Simulation summary

formula; space group; system; observed; functional; remark; result
alpha-tungsten diphosphide (100); -; 14.9 Å film; -; LDA; doubtful: it includes the strain energy of another functional's geometry; E_surf 1.91 J/m²
Hf₅ZrC₃N₃; Cm, no. 8; -; -; LDA; -; "avg. distance from Zr to its 6 NNs 2.274 angstrom; avg. distance from Hf to its 6 NNs 2.267 angstrom"
ScMo₂Ga₄; I4/mmm, no. 139; -; -; PBEsol; -; "lattice constant a 6.479 angstrom; unit cell dimension c 5.324 angstrom; ρ_calc 7.665 g/cc; mean NN distance 2.624 angstrom; minimum distance between any two atoms 2.571 angstrom"
Mg2SnBr6; C2/m; -; -; PBE+D3(BJ); -; electron effective mass 1.17 m_0
TiNbO₄ (100); P4̄2₁m, no. 113; 7.0 Å film; -; PBE; -; E_surf 0.67 J/m²
LaAsO3; P21/m; -; -; PET-OMat-S (machine-learned potential); -; mean atomic volume 14.5 Å^3/atom
CdHgZn₃S₅ (112̄0); R3m, no. 160; 3.9 Å film; -; PBEsol; -; E_surf 0.31 J/m²
TiAs; P63/mmc; Ta substituting for Ti, 1 in 16; -; PBE; -; density of electronic states g(E) within roughly 0.4 eV on either side of the Fermi level 0.537 states/eV per atom
TlAlPAs; P3m1; (11-20) surface, 10.3 Å film; -; PBEsol; -; electron affinity 4.37 eV
CdI2-type magnesium diiodide; -; isolated sheet, 1 layer; -; HSE06@PBE; -; E_vac − E_VBM 6.99 eV
Ti₂InC; P6₃/mmc, no. 194; neutral C vacancy, 32-atom cell; -; PBEsol; -; density of electronic states g(E) within roughly 0.4 eV on either side of the Fermi level 0.474 states/eV per atom
MgZnSi₂N₄; Pc, no. 7; C incorporated on the N sublattice (site 4 of 4), 1 in 16; -; revPBE+D3(BJ); -; "total spin magnetic moment of the cell 1 μ_B; maximum local spin moment 0.319 μ_B"
Nb₂CO; P6̄m2, no. 187; -; -; PBE; -; "lattice constant a 2.987 angstrom; unit cell dimension c 5.886 angstrom"
Au (gold); Fm3̄m, no. 225; (111)-oriented surface, 21.6 Å film; Au (Fm-3m): mean surface energy = 1.35 J/m² (solid-vapor); PET-OMat-S (machine-learned potential); -; E_surf 0.62 J/m²
Mn₂IrPd; C2/m, no. 12; neutral Pd vacancy, 32-atom cell, from the pure elements; -; PET-OMat-S (machine-learned potential); -; defect formation energy 1.88 eV
β-Sn3N4; P63/m; (0001) surface, 8.6 Å film; bulk Sn3N4 (Fd-3m): band gap = 1.6 eV (powder, soft X-ray absorption and emission spectroscopy); r2SCAN+rVV10; -; calculated band gap Eg 0.30 eV